Calculated properties

compound  space group  system  experiment  theory  remark  result
LaPPd  P6_3/mmc  -  -  r2SCAN meta-GGA  -  ρ_calc 7.24 g/cm^3; E_hull (compound itself excluded from the hull) -84 meV/atom; cohesive energy of the solid 5.25 eV atom⁻¹; N(EF) 0.16 per eV per atom
Ca3H2O4  P6_3mc  -  -  r2SCAN+rVV10  -  ΔEf -2.58 eV atom⁻¹
AgCoF6K2  R-3  -  -  r2SCAN+rVV10  -  ρ_calc 4.22 g/cm^3; E_hull (compound itself excluded from the hull) -9 meV/atom; cohesive energy of the solid 3.96 eV atom⁻¹
SrLaFe2N3  C2  -  -  r2SCAN meta-GGA  -  average volume per atom 16.7 Å³/atom
PtV7  Pm-3  -  -  phonons alone in r2SCAN, at 300 K  -  300 K mean free path of conduction electrons 1.9 nm
LuSe3  Cmcm  -  -  r2SCAN+rVV10, for the best-conducting or the mean polarisation  -  lowest plasmon energy for the most conductive or the average polarisation 1.93 eV
CaMn2As2  P-3m1  -  -  r2SCAN+rVV10  -  computed E_gap 0.33 eV
AuLiNb2O6  R3  -  -  r2SCAN+rVV10  -  magnetization M 0.00 μ_B/atom
F6Na2PbSn  R3  -  -  r2SCAN meta-GGA  -  static εr 11.0
Lu2Po4Sr  P2/m  -  -  r2SCAN+rVV10  -  ρ_calc 8.09 g/cm^3; E_hull (compound itself excluded from the hull) 23 meV/atom; cohesive energy of the solid 4.32 eV atom⁻¹
CsCl-type CaTl  Pm-3m  -  formation enthalpy = -0.846 eV/atom (CsCl type, 298 K)  DFT (PBEsol)  -  ΔEf -0.50 eV atom⁻¹
PPdS  P2_13  -  -  r2SCAN, from the optical spectrum  -  free-carrier plasma energy 2.89 eV
P2PtRb2  Cmcm  -  -  r2SCAN+rVV10  -  average volume per atom 26.3 Å³/atom
Rb2HgSnSe4  I-42m  -  -  r2SCAN meta-GGA  without LO-TO splitting  highest Γ-point phonon frequency 237 cm^-1
Hf2Ru3ScSi3  Ima2  no spin  -  r2SCAN+rVV10  -  ΔEf -1.00 eV atom⁻¹
SrBe3O4  P-62c  -  -  DD-r2SCANH with spin-orbit coupling  -  DD-r2SCANH minimum direct gap minus fundamental gap 0.00 eV
2H ε-GaSe  -  -  hole mass = 1.1 m_e (epsilon (AB stacking), in the basal plane, 85 K, ARPES)  r2SCAN+D4, averaged at 300 K  -  average effective mass of holes 0.40 m0
ilmenite AgSbO3  R-3  -  -  an independent-particle absorption spectrum (r2SCAN+rVV10, shifted to HSE06's gap)  -  refractive-index anisotropy at 589 nm 0.034; 589 nm refractive index 2.10; computed absorption onset relative to the band gap 0.59 eV
LaSe2  P2_1/c  -  -  r2SCAN meta-GGA  -  magnetization M 0.00 μ_B/atom
MgAg2  Cmcm  -  -  phonons alone in PBEsol, at 300 K  -  300 K mean free path of conduction electrons 31.3 nm
As4BaPd3  P6/mmm  -  -  r2SCAN meta-GGA  -  ρ_calc 6.24 g/cm^3; cohesive energy of the solid 3.70 eV atom⁻¹; N(EF) 0.239 per eV per atom
AlSbSeZn  Cc  -  -  a calculation of effective masses (r2SCAN on HSE06's structure, without spin-orbit coupling)  -  average effective mass of holes 0.75 m0; electron effective mass for density of states calculations 0.12 m0; smallest principal value of the conduction-band effective mass tensor 0.11 m0; heaviest principal electron mass 0.13 m0; interband spacing to the next-higher band at the electron band edge 0.54 eV; density of states effective mass of holes mdh 1.51 m0
AsBaBiMg  I4/mmm  -  -  r2SCAN+rVV10  -  average volume per atom 30.1 Å³/atom
AgAl4Pd  P4/mmm  -  -  r2SCAN meta-GGA  -  average volume per atom 17.8 Å³/atom